First-principles data

1. VCrBr6, isolated sheet, using the VCrCl6 cell parameters: HSE06 (remark: doubtful: this k-mesh is coarse for a metal) work function Φ 6.1 eV
2. chalcopyrite LiInTe2 (I-42d): GGA-PBE lattice constant a 6.520 Å, cell parameter along the c axis 12.77 Å, ρ 4.611 g cm⁻³, mean NN distance 2.792 Å, shortest In–X distance (X in the first shell) 2.829 Å, longest In–X distance (X = first-shell neighbor) 2.829 Å [experiment: a = 6.398, c = 12.46 Å, density 4.87 g/cm³ (tetragonal)]
3. Li2FeAs2O7 (P-1): PBE+U lattice constant a 5.402 Å, b 7.600 Å, cell parameter along the c axis 8.721 Å
4. Ag2NiO2F (P-3m1): r²SCAN maximum local spin moment 1.200 Bohr magnetons
5. ZrMoS4 (P2/m): optB88-vdW V/N 20 A^3/atom
6. TiZr4N5 (Immm): r²SCAN ρ 6.901 g cm⁻³, mean NN distance 2.240 Å, lattice constant a 3.202 Å, b 4.536 Å, cell parameter along the c axis 16.00 Å, mean bond length between the Ti site and its 6 nearest neighbours 2.228 Å
7. SnSi4C5 (I-4m2), under biaxial strain of -0.75% in the (100) plane: GFN1-xTB (tight binding) electron band mass 0.44 m_0
8. CoAu2Cu (C2/m), under biaxial strain of +2% in the (100) plane: LDA net magnetization 0.4 μB/atom
9. AlMoN2 (P-3m1), using the CrMoN2 cell parameters: GGA-PBE N(E) within ~0.2 eV of EF 0.274 states/eV per atom, average Fermi velocity 6.286 10⁵ m/s
10. Ge2NBr (Pmn21), using the Ge2NCl cell parameters: GLLB-SC hole effective mass mh* harmonically averaged over directions 0.677 m_0
11. NaBeSb (P63/mmc), -2.4% biaxial strain in the (0001) plane: LDA calculated minimum direct energy gap 1.428 eV
12. LiNbO3 (C2/m): GGA-PBEsol (remark: doubtful: it includes the strain energy of another functional's geometry) ΔE relative to R-3c 30.85 meV atom⁻¹
13. CrF3 (R-3c), +3.6% biaxial strain in the (0001) plane, other dimensions held: PBEsol+U net magnetization 0.8 μB/atom
14. Nb2Se5 (C2/m): GGA-PBE formation energy -0.4 eV atom⁻¹
15. NbWSe2Te2 (P-6m2), under uniaxial strain of -1.5% in the [11-20] direction, other dimensions fixed: rev-vdW-DF2 mean NN distance 2.666 Å, shortest Te–X distance (X in the first shell) 2.725 Å, longest Te–X distance (X = first-shell neighbor) 2.733 Å
16. Ba2LaRuO6 (P-1), ε_[100] = -1%, uniaxial: HSE06@PBE net magnetization 0.3 μB/atom